K3TlP2 (Ibam) / r2SCAN+rVV10 / formation enthalpy -0.3 eV/atom
TiCo4Be2Si (I4/mmm) / r2SCAN / atomic volume 10 Å^3/atom
Cs2MgMnF6 (R3m) / r2SCAN+U / maximum local moment m_max 4.30 μB / μ0M 0.00 T / energy of the lowest non-ferromagnetic order relative to the ferromagnetic state -13 meV per magnetic atom
RbAg2As (I41/amd) / HSEsol / magnetization M 0.0 μB/atom
K2ZnO2 (Ibam) / PBE / calculated electronic band gap 2.0 eV
ordered CaGe0.5Si0.5N2 (Cm) / r2SCANh / formation enthalpy -1.0 eV/atom
LiCoP2O7 (C2), element: Li / r2SCAN+U / calculated bandgap after full lithium extraction 0.08 eV
CaW2O7 (R-3m) / HSE06 / atomic volume 25 Å^3/atom
K2NiP2 (Pnma) / r2SCAN / atomic volume 25 Å^3/atom; vs experiment: K2NiP2 (Cmcm): volume = 24.76 Å³/atom (diffraction)
Cs2TlBiF6 (Fm-3m) / HSE06 / calculated electronic band gap 3.8 eV
NaSr2Ni3 (P63/mmc) / r2SCAN / compression modulus 27 GPa
Ca2Sn2Si3O12 (I41/acd), compare: mixture / RPBE against the same mixture / RPBE energy relative to the mixture of competing phases 58 meV/atom